Benchmark for NaAg3S2 (Fd-3m)

Lattice constant a
- calculated, HSE06: 12.51 Å
- calculated, LDA: 12.03 Å
- calculated, r²SCAN: 12.41 Å
- expt.: 12.36 Å (polycrystal, 300 K, powder X-ray diffraction)

Volume
- calculated, r2SCAN+rVV10: 19.3 Å³/atom
- calculated, LDA: 18.12 Å³/atom
- calculated, MACE-MPA-0 (machine-learned potential): 20.26 Å³/atom
- calculated, r²SCAN: 19.9 Å³/atom
- expt.: 19.66 Å³/atom (diffraction)